PBEsol+D3(BJ) gives Sr4P2ClBr (P2/m) a calculated width of the largest electronic gap close to EF of 1.440 eV and a calculated energy separation between the highest filled and lowest empty states of 1.440 eV.
HSE06 gives orthorhombic BaCaMnTe3 (Cmcm, #63) (remark: not the ground state) a calculated width of the largest electronic gap close to EF of 1.645 eV, a calculated energy separation between the highest filled and lowest empty states of 1.645 eV and a largest single-site spin moment (m_max) of 4.579 μB.
r²SCAN0 gives Re_Si in quartz (O2Si) (P3_221, #154) (1/9 substitution) a calculated width of the largest electronic gap close to EF of 3.832 eV, a calculated energy separation between the highest filled and lowest empty states of 3.832 eV and a M_tot per cell of 1 μB. Experimentally, undoped O2Si (quartz, P3121) has a band gap of 9.0 eV (approximate).
HSE06 gives hexagonal AgCuFe2O4 (P-6m2, #187) a calculated width of the largest electronic gap close to EF of 1.605 eV, a calculated energy separation between the highest filled and lowest empty states of 1.605 eV and a largest single-site spin moment (m_max) of 4.218 μB.
HSE06 predicts that monoclinic Al5As4InP2 (Pm, #6) has a calculated width of the largest electronic gap close to EF of 1.651 eV and a calculated energy separation between the highest filled and lowest empty states of 1.651 eV.
r²SCAN+D4 predicts that neutral N_i in orthorhombic BaLaNO (Pca2_1, #29) (supercell size: 32 atoms) (remark: doubtful) has a calculated width of the largest electronic gap close to EF of 0.571 eV.
PBEsol+D3 gives Zn substituting for Al in Mg2Al2Se5 (P-3m1) (1 in 8) (remark: doubtful: the moment doesn't fit the electron count, so bands are partly filled on this k-mesh) a calculated width of the largest electronic gap close to EF of 1.387 eV and a calculated energy separation between the highest filled and lowest empty states of 0.000 eV.
BEEF-vdW gives monoclinic AlN6Sc4Y (C2/m, #12) a calculated width of the largest electronic gap close to EF of 0.348 eV and a calculated energy separation between the highest filled and lowest empty states of 0.348 eV.
MN12-SX gives a neutral Be-on-Zn antisite in BeZnSe2 (P-4m2) (32-atom cell) a calculated width of the largest electronic gap close to EF of 3.529 eV and a calculated energy separation between the highest filled and lowest empty states of 3.529 eV.
r2SCAN gives antiperovskite Rb3AuO (Pm-3m) a calculated width of the largest electronic gap close to EF of 0.297 eV and a calculated energy separation between the highest filled and lowest empty states of 0.297 eV.
PBEsol gives CsAuI4O12 (C2) a calculated width of the largest electronic gap close to EF of 2.282 eV and a calculated energy separation between the highest filled and lowest empty states of 2.282 eV. In the lab, it shows a band gap of 2.6 eV.
LDA gives Ga_Si (site 5 of 5) in tetragonal Si4Sn (I-4m2, #119) (1/40 substitution) a calculated width of the largest electronic gap close to EF of 0.230 eV and a calculated energy separation between the highest filled and lowest empty states of 0.000 eV.
GAM predicts that ferroelectric LiNbO3 (R3c) has a calculated width of the largest electronic gap close to EF of 3.791 eV and a calculated energy separation between the highest filled and lowest empty states of 3.791 eV. Experimentally, LiNbO3 (R3c) has a band gap of 4.0 eV (approximate).
HSE06 gives neutral Mg_i in orthorhombic Ca3MgO4 (Pmmm, #47) (supercell size: 32 atoms) a calculated width of the largest electronic gap close to EF of 3.771 eV and a calculated energy separation between the highest filled and lowest empty states of 1.062 eV.
HSE06 gives orthorhombic Ag2F7GaMg (Imma, #74) a calculated width of the largest electronic gap close to EF of 3.873 eV and a calculated energy separation between the highest filled and lowest empty states of 3.873 eV.
HSE06 gives trigonal Cd5Se4Te2Zn (P3m1, #156) a calculated width of the largest electronic gap close to EF of 0.830 eV and a calculated energy separation between the highest filled and lowest empty states of 0.830 eV.
LDA predicts that neutral V_Sb (next to 5 S and 1 Se) in monoclinic S3Sb4Se3 (P2_1/m, #11) (supercell size: 40 atoms) has a calculated width of the largest electronic gap close to EF of 0.384 eV and a calculated energy separation between the highest filled and lowest empty states of 0.000 eV. In experiments on S3Sb4Se3 (alloy, Pnma), the band gap is 1.33 eV (nanostructure, optical absorption).
HSE06 predicts that substitutional Rb on the K site in ordered K0.5Na0.5C (Pnma) (1 in 8) has a calculated width of the largest electronic gap close to EF of 5.454 eV and a calculated energy separation between the highest filled and lowest empty states of 5.454 eV.
rVV10 predicts that neutral Li_i in rhombohedral Br6Ge2Pb (R-3m, #166) (supercell size: 36 atoms) (remark: doubtful) has a calculated width of the largest electronic gap close to EF of 1.844 eV.
HISS gives Ta_In in chalcopyrite AgInS2 (I-42d, #122) (1/8 substitution) a calculated width of the largest electronic gap close to EF of 1.512 eV, a calculated energy separation between the highest filled and lowest empty states of 0.152 eV, a M_tot per cell of 2 μB and a largest single-site spin moment (m_max) of 1.055 μB. Experiment gives undoped AgInS2 (chalcopyrite, I-42d) a band gap of 1.9 eV (direct, at unspecified low temperature, electroreflectance).
HISS predicts that F substituting for Cl in RbBr2Cl (P-1) (1 in 6) has a calculated width of the largest electronic gap close to EF of 4.124 eV and a calculated energy separation between the highest filled and lowest empty states of 4.124 eV.
HSE06 gives Hg_In in tetragonal AgCuGaInSe4 (I-4, #82) (1/4 substitution) a calculated width of the largest electronic gap close to EF of 0.963 eV and a calculated energy separation between the highest filled and lowest empty states of 0.000 eV.
LAK predicts that monoclinic Al2As2Ga5P5 (Cm, #8) has a calculated width of the largest electronic gap close to EF of 2.105 eV and a calculated energy separation between the highest filled and lowest empty states of 2.105 eV.
HISS gives NaCuS (P63/mmc) a calculated width of the largest electronic gap close to EF of 2.075 eV and a calculated energy separation between the highest filled and lowest empty states of 2.075 eV.